NaYBi6 (space group #123) by LDA => density of electronic states g(E) within roughly 0.2 eV on either side of the Fermi level 0.468 states/eV per atom
α-Sn (space group Fd-3m) by SevenNet-0 (machine-learned potential) (remark: without LO-TO splitting) => highest Γ-point phonon frequency 155 1/cm [experiment: Sn (alpha-Sn, diamond structure, Fd-3m): highest zone-centre phonon = 197 cm⁻¹ (film, Raman spectroscopy)]
hexagonal MoTe2, +3.6% uniaxial strain along [1-100], other dimensions held by LDA (remark: doubtful) => electron effective mass 0.50 m₀
CuScSe2 (space group #122) by PBE (remark: doubtful) => hole effective mass mh* harmonically averaged over directions 1.629 m₀
Mg2SnSiO6 (space group Cc) by HSE06@PBE => theoretical Eg^dir 4.001 eV
SiC (space group #187) by LAK => density of electronic states g(E) within roughly 0.2 eV on either side of the Fermi level 0.256 states/eV per atom, ⟨vF⟩ 11.67 10⁵ m/s
Ti2NbTa2Si5 (space group R3m) by PBE+SOC (remark: doubtful: it includes the strain energy of another functional's geometry) => ΔEf -0.2 eV atom⁻¹
TeMoO6 (space group #123) by PET-MAD-S 1.6 (machine-learned potential) => mean atomic volume 14 Å³/atom
WMoO6 (space group #103), -0.5% biaxial strain in the (001) plane by LDA (remark: doubtful: it includes the strain energy of another functional's geometry) => strain energy per atom -0.779 meV/atom
NaLiTa2O6 (space group #146) by LDA => mean atomic volume 11 Å³/atom
RuCoNiGe6 (space group P3m1), +3.6% shear strain between [1-100] and [0001] by PET-MAD-S 1.6 (machine-learned potential) => strain energy per atom 2.177 meV/atom, stress in shear 1.296 GPa
HfCo6Ge3Si3 (space group P-6m2), +0.75% uniaxial strain along [11-20] by MACE-MPA-0 (machine-learned potential) => mean atomic volume 13 Å³/atom
ZrSn2SiO8 (space group #156), on the lattice of TiSn2SiO8 by PBEsol => average nearest-neighbour interatomic distance 1.761 Å, mean bond length between the Zr site and its 4 nearest neighbours 1.888 Å
HgZn4S5 (space group #160) by PET-MAD-S 1.6 (machine-learned potential) => mean atomic volume 21 Å³/atom
BaSnHfTiO6 (space group #216) by PBEsol => electron effective mass 0.67 m₀
Hf3NbC4 (space group #221) by PBEsol => mean atomic volume 12 Å³/atom